Calculated properties

## Li3PS4 (I-42m)
PBE results
atomic volume: 19.8 A^3/atom

## SrCaN (P2/m), 1/1 superlattice
PBEsol results
atomic volume: 26.0 A^3/atom

## rock-salt HfN (Fm-3m)
PBE results
atomic volume: 11.8 A^3/atom
experiment: volume = 11.53 Å³/atom (diffraction)

## Ta2Nb4C3N3 (Pm), 1/1 superlattice
PBE results
atomic volume: 11.2 A^3/atom

## InGaAlAs3 (Pc), 2/2 superlattice
PBEsol results
atomic volume: 24.6 A^3/atom

## rutile (TiO2)
PBE results
atomic volume: 10.7 A^3/atom
experiment: volume = 10.41 Å³/atom (diffraction)

## AlGaSb2 (P3m1), 3/3 superlattice
MACE-MPA-0 (machine-learned potential) results
atomic volume: 29.8 A^3/atom

## BaSrAl8 (P4/nmm), 2 + 2 superlattice
PET-OMAD-S (machine-learned potential) results
atomic volume: 22.3 A^3/atom

## MoAlN2 (P3m1)
LDA results
atomic volume: 10.9 A^3/atom

## ZrWN2 (P-6m2)
PET-MAD-S 1.6 (machine-learned potential) results
atomic volume: 12.7 A^3/atom

## Ta2W2GeSi7 (Pm), 2/2 superlattice
SevenNet-l3i5 (machine-learned potential) results
atomic volume: 14.3 A^3/atom

## Cs2PtC2 (P-3m1)
r2SCAN results
atomic volume: 29.4 A^3/atom
experiment: volume = 28.71 Å³/atom (diffraction)

## MgSnO3 (R3m)
rigid-ion Morse (force field) results
atomic volume: 11.8 A^3/atom

## orthorhombic PtSi
PET-MAD-S 1.6 (machine-learned potential) results
atomic volume: 15.2 A^3/atom
experiment: volume = 14.79 Å³/atom (diffraction)

## BaAuBi (P63/mmc)
r2SCAN results
atomic volume: 33.1 A^3/atom
experiment: volume = 31.84 Å³/atom (diffraction)

## WMoP2SbAs (Pm), 2 + 2 superlattice
rSCAN results
atomic volume: 17.0 A^3/atom

## HfSSe (P3m1)
PBE+D3(BJ) results
atomic volume: 22.9 A^3/atom

## Y2TlInO2Se2 (Pmm2), 2/2 superlattice
PBE results
atomic volume: 29.1 A^3/atom

## InGaPAs (Pmm2), 1/1 superlattice
PBEsol+D3(BJ) results
atomic volume: 23.8 A^3/atom

## K2Cd2PSb (P3m1)
PBE results
atomic volume: 36.1 A^3/atom

## Al3Ga3P2As4 (P-4m2), 1 + 1 superlattice
PBE results
atomic volume: 22.7 A^3/atom

## ReO3-type MoO3 (Pm-3m)
PET-OMAD-S (machine-learned potential) results
atomic volume: 13.6 A^3/atom
experiment: MoO3 (Pnma): volume = 12.69 Å³/atom (diffraction)

## TiGeO4 (I-4m2), 1/1 superlattice
r2SCAN results
atomic volume: 11.0 A^3/atom

## Ti4P2IBr (P-6m2), 1 + 1 superlattice
PBE results
atomic volume: 18.0 A^3/atom